Calculated properties

tin(II) oxalate in C2/c, monoclinic, biaxial ε∥ = -1%, (001) plane by TM -> calculated direct band gap 2.530 eV
wurtzstannite CZTS, at a pressure of 4 GPa by r2SCAN+D3(BJ) -> calculated direct band gap 0.636 eV
boron monoselenide in R3m, rhombohedral by MN15 -> calculated direct band gap 5.607 eV
ordered Ba0.5Sr0.5TiSn2O6 in I4mm, tetragonal, +2% biaxial strain parallel to (001), zero out-of-plane strain by M06-2X -> calculated direct band gap 6.414 eV
wurtzite-stannite CZTSe by SOGGA11-X -> calculated direct band gap 2.526 eV; vs experiment: Cu2ZnSnSe4 (tetragonal (kesterite or stannite), I-4): band gap = 0.93 eV (300 K, spectroscopic ellipsometry)
xenon tetrafluoride in I4/m, tetragonal, shear strain of +3% between the [001] and [110] directions by DD-r2SCANH -> calculated direct band gap 8.015 eV
chalcopyrite magnesium silicon phosphide by WC -> calculated direct band gap 1.212 eV; vs experiment: band gap = 2.34 eV (chalcopyrite, UV-vis-NIR transmittance)
Sr2MgCl6 in C2/m by DD-r2SCANH -> calculated direct band gap 7.294 eV, median optical transition energy E_med 12.58 eV
lead hafnate in P6_3/mmc, hexagonal by DD-PBE0 -> calculated direct band gap 4.237 eV; vs experiment: PbHfO3 (perovskite, Pbam): band gap = 3.4 eV (optical measurement)
AlIn2Se2Te in Cm, monoclinic, biaxial ε∥ = -2%, (001) plane by HSE06+D3 -> calculated direct band gap 1.968 eV, elastic strain energy 6.758 meV per atom, direction-averaged in-plane stress σip (positive for tension) -1.830 GPa
C8H8N2O2 in C2/c, monoclinic, at a pressure of 4.5 GPa by GW (G0W0@PBE) -> calculated direct band gap 3.889 eV
Ge3SeTe2 in Pmmn, +2% biaxial strain in the (100) plane, other dimensions held by HSE -> calculated direct band gap 0.897 eV, elastic strain energy 3.527 meV per atom, direction-averaged in-plane stress σip (positive for tension) 1.147 GPa
C2H2N6O4 in P2_1/c, monoclinic, at a pressure of 1.5 GPa by rVV10 -> calculated direct band gap 2.797 eV
CaZrSeO6 in P312, -1.6% biaxial strain in the (11-20) plane by GGA-PBEsol -> calculated direct band gap 2.132 eV
phosphorus trifluoride in Ama2, orthorhombic, at a pressure of 2 GPa by evGW0@PBEsol -> calculated direct band gap 10.28 eV
HgSe in P3221, +2.4% uniaxial strain along [1-100], other dimensions held by TASK -> calculated direct band gap 2.202 eV; vs experiment: unstrained HgSe (F-43m): band gap = 0.0 eV (zero-gap material)
CFSr in C2/m, monoclinic, biaxial ε∥ = -3%, (001) plane by WC -> calculated direct band gap 3.591 eV
Al4AsBi5Ga2 in P3m1, trigonal by r2SCAN0 (remark: doubtful) -> calculated direct band gap 0.521 eV
MgZn2O3 in P-3m1, +1.6% biaxial strain in the (0001) plane, other dimensions held by r²SCAN -> calculated direct band gap 2.082 eV; vs experiment: MgZn2O3 (alloy, P63mc): band gap = 3.99 eV (film, optical transmission)
germanium diselenide in I-42d, tetragonal by DD-r2SCANH -> calculated direct band gap 3.143 eV; vs experiment: GeSe2 (P21/c): band gap = 2.5 eV (crystalline)
zinc blende gallium nitride, uniaxially strained by -1.6% along [110] by GW (G0W0@PBEsol) -> calculated direct band gap 2.883 eV; vs experiment: unstrained GaN (zincblende, F-43m): band gap = 3.23 eV (direct, modulated photoreflectance)
CaSnTeO6 in P312, +2% uniaxial strain along [1-100] by r²SCAN -> calculated direct band gap 3.607 eV
MoO8V2 in Cmm2, orthorhombic, +1.5% strain along the [100] axis, no transverse cell relaxation by HSE -> calculated direct band gap 2.525 eV
ordered Ga0.375Al0.625N in P1, triclinic, ordering with P1 symmetry, 50% of pairs unlike by PBE0@PBE -> calculated direct band gap 5.315 eV